Computed values

Within PBEsol, an In5GaP6(100) slab (C2) (12.3 Å film) is found to have a theoretical minimum vertical band gap of 1.140 eV.
Within r2SCAN, a two-dimensional (2D) nanosheet of In3Ga5Se4S4 (Pm) (2 layers) is found to have a theoretical minimum vertical band gap of 1.858 eV.
Within HSE06, a Ga3PAs2(100) slab (C2) (11.8 Å film) is found to have a theoretical minimum vertical band gap of 1.635 eV.
The (100) surface of rutile MgF2 (P42/mnm) (13.9 Å film) was studied in HSE06, where its theoretical minimum vertical band gap equals 8.908 eV. In the lab, bulk MgF2 (P42/mnm) shows a band gap of 12.4 eV (reflectance).
Within MS-B86bl, a Sc2GeTe(11-20) slab (R3m) (4.0 Å film) is found to have a theoretical minimum vertical band gap of 0.208 eV.
Within HSE06, FrNaH2 (P4/nmm) is found to have a theoretical minimum vertical band gap of 3.683 eV and a harmonic mean of the directional hole effective masses of 1.357 m_e.
a HgZn2S3(11-20) slab (P3m1) (9.7 Å film) was studied in HISS, where its theoretical minimum vertical band gap equals 2.894 eV.
Within LDA, a two-dimensional (2D) nanosheet of Hf2Sn3S9Se (Cm) (2 layers) is found to have a theoretical minimum vertical band gap of 1.060 eV.
KIBr2 (R-3m) was studied in PBEsol+D3(BJ), where its theoretical minimum vertical band gap equals 1.847 eV.
Within HISS, a Pb2CdTe3(001) slab (Immm) (6.6 Å film) is found to have a theoretical minimum vertical band gap of 0.445 eV.
a CdSnO2(110) slab (P21/m) (8.3 Å film) was studied in WC, where its theoretical minimum vertical band gap equals 1.278 eV.
Within HSE06, the (010) surface of Na2TlAs (P21/m) (11.3 Å film) is found to have a theoretical minimum vertical band gap of 1.196 eV.
LiIO3 (P63) was studied in HSE06@PBE, where its theoretical minimum vertical band gap equals 4.912 eV.
Within HSE12s, a two-dimensional (2D) nanosheet of HfSn2Se6 (P-31m) (3 layers) is found to have a theoretical minimum vertical band gap of 1.221 eV.
Pb2CdSTe2 (P-3m1) was studied in HSE06, where its theoretical minimum vertical band gap equals 1.244 eV.
Within r2SCAN+rVV10, the (001) surface of monoclinic Y2O3 (C2/m) (5.6 Å film) is found to have a theoretical minimum vertical band gap of 1.647 eV. When bulk Y2O3 (Ia-3) is measured, the band gap is 5.6 eV (approximate value).
a LaAgPb(11-20) slab (P63mc) (4.9 Å film) was studied in HSE06, where its theoretical minimum vertical band gap equals 0.691 eV.
Within HSE06+D3(BJ), a two-dimensional (2D) nanosheet of ZrSnS4 (C2/m) (1 layer) is found to have a theoretical minimum vertical band gap of 2.360 eV and a harmonic mean of the directional hole effective masses of 0.361 m_e.
Within HSE12, the (001) surface of YScO3 (Pnma) (8.1 Å film) is found to have a theoretical minimum vertical band gap of 5.537 eV.
Within sX-LDA, a two-dimensional (2D) nanosheet of SbAsTe3 (Pnma) (2 layers) is found to have a theoretical minimum vertical band gap of 1.010 eV.
Within r2SCAN, a Zn3SSeTe(100) slab (Imm2) (6.1 Å film) is found to have a theoretical minimum vertical band gap of 1.966 eV.
Within HISS, a BaAu2SnS4(010) slab (I222) (7.7 Å film) is found to have a theoretical minimum vertical band gap of 3.291 eV.
Within HSE06, a Cu2InAlTe4(100) slab (I-42m) (15.2 Å film) is found to have a theoretical minimum vertical band gap of 1.400 eV.
a SnZnO2(010) slab (Pm) (15.3 Å film) was studied in PBEsol, where its theoretical minimum vertical band gap equals 1.400 eV.